Computed values

| formula | symmetry | system | theory | remark | result | experiment |
|---|---|---|---|---|---|---|
| monoclinic HfZrSi2 | P21/c | ε_[001] = +1.5%, uniaxial | PBEsol | - | volume 17.1 Å³ per atom | - |
| AgInI2 | - | sheet, +0.8% uniaxial strain along the shortest lattice vector | PBE | doubtful: the k-points may have missed a band edge, or a crossing of bands | mean electron effective mass 0.60 electron masses | - |
| orthorhombic HfNbTi2O8 | Pmmm | ε_biax = +1% in the (001) plane | r²SCAN | - | longest distance from O to its first shell of neighbours 2.097 Å; strain normal to the (001) plane -0.470 % | - |
| orthorhombic Zr3HfO8 | Amm2 | - | HSE06 | - | calculated band gap 5.81 eV | - |
| rhombohedral TiVO3 | R3c | - | r²SCAN | not the ground state | net magnetic moment 0.59 μB per atom | - |
| zinc blende HgTe | - | - | PBEsol | - | volume 34.7 Å³ per atom | volume = 33.50 Å³/atom (diffraction) |
| cubic CaRh2O4 | Fd-3m | shear strain of +1.5% between the [001] and [110] directions | PBE | doubtful | mean electron effective mass 1.02 electron masses | - |
| orthorhombic HfVTi2O8 | Cmmm | - | LDA+U | - | net magnetic moment 0.08 μB per atom | - |
| orthorhombic Hf2SnGeO8 | Cmmm | ε_biax = +1.5% in the (010) plane | PBEsol | - | mean electron effective mass 0.31 electron masses | - |
| MgZn2O3 | I-4m2 | -2.4% biaxial strain in the (001) plane | PBEsol | - | volume 11.6 Å³ per atom | - |
| tetragonal Ti2CoCu | P4/mmm | shear strain of +6.75% between the [100] and [001] directions | BLYP | doubtful | largest spin moment on one atom 0.001 μB | - |
| NiB | Cmcm | - | PBEsol | - | longest distance from B to its first shell of neighbours 1.788 Å | - |